Calculated properties

Within WC, MnCrO4 (P21/m) is found to have a maximum atom-resolved spin moment of 2.753 Bohr magnetons.
Within GGA-PBEsol, Mn2CaSb2 (P-3m1) (with -2.4% equibiaxial strain parallel to (0001) in the ordered crystal's frame) is found to have a maximum atom-resolved spin moment of 3.553 Bohr magnetons. Experimentally, Mn2CaSb2 (P-3m1) has an ordered moment of 3.38 μB (for Mn, by neutron diffraction, on a powder, where another study found 2.8 μB).
Within r²SCAN+rVV10, a sheet of H2NiO2 (P-3m1) (2 monolayers) is found to have a maximum atom-resolved spin moment of 1.686 Bohr magnetons.
The (100) surface of Sr2FeO3Cl (P4/nmm) (7.7 Å film) was studied in HSEsol (remark: not the ground state; doubtful: differences from other cells or methods may come from unequal k-meshes, smearings or other settings), where its maximum atom-resolved spin moment equals 3.884 Bohr magnetons.
Within GGA-PBEsol, NbFeO4 (Cmmm) (biaxially strained by +2% in the (001) plane (tetragonal {001})) (remark: not the ground state) is found to have a maximum atom-resolved spin moment of 3.725 Bohr magnetons.
Within vdW-DF-cx, tolbachite (CuCl2) (C2/m) (remark: doubtful) is found to have a maximum atom-resolved spin moment of 0.047 Bohr magnetons. Experiment gives it an ordered moment of 0.5 μB (monoclinic layered, for Cu, 2 K, neutron powder diffraction).
ZnCo3F8 (P2/m) was studied in GGA-PBEsol, where its maximum atom-resolved spin moment equals 2.650 Bohr magnetons.
Within revPBE, Co3FeSi4 (R3) is found to have a maximum atom-resolved spin moment of 0.397 Bohr magnetons.
A sheet of CoNiBr4 (C2/m) (2 layers) was studied in rev-vdW-DF2, where its maximum atom-resolved spin moment equals 2.367 Bohr magnetons.
β-MnO2 (P42/mnm) was studied in PW91 (remark: not the ground state), where its maximum atom-resolved spin moment equals 2.643 Bohr magnetons. Experiment gives MnO2 (P42/mnm) an ordered moment of 2.34 μB (for Mn).
Within LDA, V2CoNiSi2 (P-4m2) is found to have a maximum atom-resolved spin moment of 0.003 Bohr magnetons.
gaspéite (NiCO3) was studied in GGA-PBE, where its maximum atom-resolved spin moment equals 1.592 Bohr magnetons. As measured, NiCO3 (R-3c) has an ordered moment of 1.9 μB (for Ni, at 4.5 K, by neutron diffraction, on a powder).
VZrTi2O8 (C222) was studied in HSE, where its maximum atom-resolved spin moment equals 0.794 Bohr magnetons.
A neutral Mg vacancy (site 1 of 2) in Mg4MnO5 (R-3m) (40-atom cell) was studied in GGA-PBE (remark: doubtful), where its maximum atom-resolved spin moment equals 4.375 Bohr magnetons.
The neutral Ti_i defect in Ti3ZrO8 (Pm) (24-atom simulation cell) was studied in r²SCAN (remark: doubtful), where its maximum atom-resolved spin moment equals 0.684 Bohr magnetons.
Within rev-vdW-DF2, a sheet of MnP2GeSe6 (C2) (2 monolayers) is found to have a maximum atom-resolved spin moment of 4.169 Bohr magnetons.